Calculated properties

Within DFT-PBEsol, Ni2Co3Ba (P6/mmm, No. 191) (constrained to the BaRh3Ni2 lattice) is found to have a density of states N(E) averaged over approximately E_F ± 0.2 eV of 1.719 states/eV per atom, a degree of spin polarisation around E_F of -85.74 % and a maximum local spin moment of 1.711 μB.

Within DFT (LDA), CSe2 (P63/mmc) is found to have a volume of 15 Å³ per atom.

Within vdW-DF-C09, MnIr3Al2 (P-3m1) (at 5 GPa) is found to have a density of states N(E) averaged over approximately E_F ± 0.2 eV of 0.349 states/eV per atom, a degree of spin polarisation around E_F of 90.72 % and a maximum local spin moment of 3.410 μB.

Experiment gives unstrained MnCuO2 (C2/m) a volume of 11.38 Å³/atom (diffraction). Within DFT-PBEsol, MnCuO2 (P-1, No. 2) ((001) in-plane biaxial strain of -2%) is found to have a volume of 11 Å³ per atom.

CrTiNb2N4 (Imma, No. 74) was studied in SevenNet-l3i5 (machine-learned potential), where its compression modulus equals 260 GPa.

Within PET-OMat-S (machine-learned potential), ZnCuPdLa (R3m, No. 160) is found to have a compression modulus of 70 GPa.

Within PET-MAD-S 1.6 (machine-learned potential), Tl3PoF (Pm-3m) (remark: without LO-TO splitting) is found to have a highest Γ-point phonon frequency of 93 cm⁻¹.

Hg2Mg2S3Se (R3m, No. 160) was studied in DFT (LDA), where its volume equals 24 Å³ per atom.

carbon tetrafluoride phase II (under an applied pressure of 2 GPa) was studied in DFT (LDA), where its m_e* equals 1.74 m₀.

Within DFT-HSE06, CdKFBrCl (Cm, No. 8) is found to have a theoretical band gap of 4.7 eV.

Within SCAN+rVV10, In3Cs3P2 (R-3m, No. 166) (remark: doubtful: the average over energy may be far from the value at the Fermi level itself, and can even change the other way) is found to have a density of states N(E) averaged over approximately E_F ± 0.2 eV of 1.127 states/eV per atom.

Within MACE-MPA-0 (machine-learned potential), Ni2Se3 (Cmcm) (remark: doubtful: it includes the strain energy of another functional's geometry) is found to have a formation enthalpy of -0.2 eV/atom.

Within DFT-HSE06, As2TeO6 (Aea2) is found to have a theoretical band gap of 1.9 eV.

Within PET-OMat-S (machine-learned potential), Hg5CdS2Te4 (P3m1, No. 156) is found to have a compression modulus of 36 GPa.

CdCaPH (P63mc, No. 186) was studied in DFT-HSE06, where its theoretical band gap equals 1.9 eV.

Within DFT-r2SCAN, InTlF6 (R-3, No. 148) is found to have a formation enthalpy of -2.4 eV/atom.

AlIrNbLi (P4/nmm, No. 129) was studied in PET-OMat-S (machine-learned potential), where its energy relative to the F-43m ordering equals 193.6 meV per atom.

Within DFT-PBEsol, NbNa3O8 (I-42m, No. 121) is found to have a m_e* of 2.21 m₀.

antifluorite dimagnesium carbide ((001) in-plane biaxial strain of -1.5%) was studied in DFT-HSE06, where its m_e* equals 0.26 m₀.

half-Heusler NiErSb ((110) in-plane biaxial strain of +1%) was studied in DFT-HSE06, where its maximum local spin moment equals 3.018 μB, its strain-induced change in total energy equals 2.561 meV per atom and its average in-plane stress (tensile positive) equals 1.944 GPa.

Within MACE-MPA-0 (machine-learned potential), IrRu5W2 (Amm2, No. 38) is found to have a compression modulus of 370 GPa.

Within DFT-r2SCAN, Rh2FeHf3 (P4/mmm, No. 123) ((001) in-plane biaxial strain of +1.2%) is found to have a density of states N(E) averaged over approximately E_F ± 0.2 eV of 0.646 states/eV per atom, a degree of spin polarisation around E_F of 21.30 %, a maximum local spin moment of 1.574 μB and an average in-plane stress (tensile positive) of 1.850 GPa.

LaCa2SbO6 (P21/c, No. 14) was studied in DFT-PBEsol, where its theoretical band gap equals 3.5 eV.

post-aragonite calcium carbonate was studied in rMGGAC, where its theoretical band gap equals 5.3 eV.